Calculated properties

TlSnBr3 in R3c, rhombohedral was studied in PBEsol, where its unit-cell parameter a equals 7.932 Å and its cell parameter along the c axis equals 19.91 Å.
Within r2SCAN, Sn substituting for Ga in ScRu2Ga2 in P4/mbm (1 in 12) is found to have a unit-cell parameter a of 7.130 Å, a cell parameter along the c axis of 3.026 Å, an average of the 11 shortest interatomic distances from the doping site of 2.778 Å and an atomic volume change ΔΩ/Ω0 of 1.699 %.
Ga_Ta in rhombohedral Ba2BiTaO6 (sublattice concentration 1/4) was studied in r2SCAN, where its unit-cell parameter a equals 6.021 Å, its cell parameter along the c axis equals 14.71 Å, its average of the 6 shortest interatomic distances from the doping site equals 2.047 Å and its atomic volume change ΔΩ/Ω0 equals -2.476 %.
Within HSE06, Br_O (site 1 of 3) in YCrO4F in C2/m, monoclinic (sublattice concentration 1/16) is found to have a unit-cell parameter a of 9.145 Å, a b-axis length of 7.132 Å, a cell parameter along the c axis of 6.932 Å, a mean shortest interatomic distance from the doping site of 2.280 Å and an atomic volume change ΔΩ/Ω0 of 3.998 %.
Within r2SCAN, Pt3Ni2Al3 in P4mm, tetragonal is found to have a unit-cell parameter a of 3.894 Å, a cell parameter along the c axis of 7.233 Å, a density of 11.87 g/cm³, a mean distance to the closest neighbouring atom of 2.506 Å and a mean separation ⟨d⟩ between nickel and its 12 closest neighbors of 2.697 Å.
La2NbO5 in I4/m, tetragonal was studied in r2SCAN, where its unit-cell parameter a equals 8.995 Å and its cell parameter along the c axis equals 6.177 Å.
BaEr2NiO5 in Immm, orthorhombic was studied in PBEsol, where its unit-cell parameter a equals 3.699 Å, its b-axis length equals 5.690 Å, its cell parameter along the c axis equals 11.15 Å, its density equals 8.639 g/cm³, its mean distance to the closest neighbouring atom equals 2.167 Å and its minimum atomic pair distance r_min equals 1.850 Å. When BaEr2NiO5 (Immm) is measured, a = 3.747, b = 5.729, c = 11.275 Å (diffraction, on the paper's own axes).
In substituting for Ga (6-fold site) in BaIr2Ga3 in Cmcm (1 in 12) was studied in r2SCAN, where its unit-cell parameter a equals 10.79 Å, its b-axis length equals 7.777 Å, its cell parameter along the c axis equals 5.706 Å, its average of the 6 shortest interatomic distances from the doping site equals 2.705 Å and its atomic volume change ΔΩ/Ω0 equals 1.806 %.
Zn_Ga in LaCo4Ga in P-6m2, hexagonal (sublattice concentration 1/6) was studied in PBEsol, where its unit-cell parameter a equals 5.104 Å, its cell parameter along the c axis equals 3.824 Å, its average of the 6 shortest interatomic distances from the doping site equals 2.447 Å and its atomic volume change ΔΩ/Ω0 equals -0.080 %.
Within r2SCAN, Co7Ag5Cu2 in P3m1 is found to have a unit-cell parameter a of 2.663 Å and a cell parameter along the c axis of 30.46 Å.
Sb_Cr in V2CrMn in P4/mmm, tetragonal (sublattice concentration 1/8) was studied in r2SCAN, where its unit-cell parameter a equals 4.099 Å, its cell parameter along the c axis equals 2.898 Å, its average of the 8 shortest interatomic distances from the doping site equals 2.618 Å and its atomic volume change ΔΩ/Ω0 equals 2.489 %.
Within PBEsol, Fe5AlSi4 in P4/mmm is found to have a unit-cell parameter a of 2.745 Å, a cell parameter along the c axis of 13.79 Å, a density of 6.692 g/cm³, a mean distance to the closest neighbouring atom of 2.350 Å and a minimum atomic pair distance r_min of 2.314 Å.
Within r2SCAN, O_C (site 1 of 2) in TaNb2CN2 in P3m1, trigonal (sublattice concentration 1/8) is found to have a unit-cell parameter a of 2.997 Å, a cell parameter along the c axis of 16.64 Å, an average of the 6 shortest interatomic distances from the doping site of 2.249 Å and an atomic volume change ΔΩ/Ω0 of -0.077 %.
Within r2SCAN, Bi_Cd in CdB2GeO6 in R-3, rhombohedral (sublattice concentration 1/4) is found to have a unit-cell parameter a of 4.732 Å, a cell parameter along the c axis of 15.62 Å, an average of the 6 shortest interatomic distances from the doping site of 2.390 Å and an atomic volume change ΔΩ/Ω0 of 4.124 %.
Sc2In3Ga3N8 in Cm, monoclinic was studied in HSE06, where its unit-cell parameter a equals 12.31 Å, its b-axis length equals 3.394 Å and its cell parameter along the c axis equals 11.83 Å.
Within r2SCAN, Ta4Al2CN in P-3m1, trigonal is found to have a unit-cell parameter a of 3.015 Å, a cell parameter along the c axis of 14.22 Å, a density of 11.93 g/cm³, a mean distance to the closest neighbouring atom of 2.343 Å and a minimum atomic pair distance r_min of 2.161 Å.
Mn11Si5 in Pm-3m, cubic was studied in r2SCAN, where its unit-cell parameter a equals 5.571 Å.
As substituting for S in CdHg3STe3 in Amm2 (1 in 4) was studied in r2SCAN, where its unit-cell parameter a equals 4.522 Å, its b-axis length equals 9.024 Å, its cell parameter along the c axis equals 12.89 Å, its average of the 4 shortest interatomic distances from the doping site equals 2.603 Å and its atomic volume change ΔΩ/Ω0 equals -0.013 %.
H substituting for O (site 7 of 8) in SrZrP2O8 in P-1 (1 in 32) was studied in HSE06, where its unit-cell parameter a equals 5.163 Å, its b-axis length equals 7.908 Å, its cell parameter along the c axis equals 8.060 Å, its mean shortest interatomic distance from the doping site equals 1.409 Å and its atomic volume change ΔΩ/Ω0 equals 3.024 %.
Within r2SCAN, Hf3PtAl3Ge2 in P-62m, hexagonal is found to have a unit-cell parameter a of 6.795 Å, a cell parameter along the c axis of 3.866 Å, a density of 10.28 g/cm³, a mean distance to the closest neighbouring atom of 2.630 Å and a minimum atomic pair distance r_min of 2.552 Å.
Within r2SCAN, Li_Ag in Ca4Ag2ZnGa in R-3m, rhombohedral (sublattice concentration 1/8) is found to have a unit-cell parameter a of 5.199 Å, a cell parameter along the c axis of 25.59 Å, an average of the 8 shortest interatomic distances from the doping site of 3.256 Å and an atomic volume change ΔΩ/Ω0 of 0.913 %.
Within r2SCAN, Ge substituting for Si (site 1 of 3) in Ca2Pt3ZnSi4 in C222 (1 in 12) is found to have a unit-cell parameter a of 5.882 Å, a b-axis length of 5.903 Å, a cell parameter along the c axis of 10.10 Å, an average of the 4 shortest interatomic distances from the doping site of 2.490 Å and an atomic volume change ΔΩ/Ω0 of 0.684 %.
As_Sb in Sn2Sb2Se5 in P-3m1, trigonal (sublattice concentration 1/8) was studied in r2SCAN+rVV10, where its unit-cell parameter a equals 4.098 Å, its cell parameter along the c axis equals 16.62 Å, its average of the 6 shortest interatomic distances from the doping site equals 2.830 Å and its atomic volume change ΔΩ/Ω0 equals -0.658 %.
Within r2SCAN, LaRhNiSi2 in I-4m2, tetragonal is found to have a unit-cell parameter a of 4.112 Å and a cell parameter along the c axis of 10.07 Å.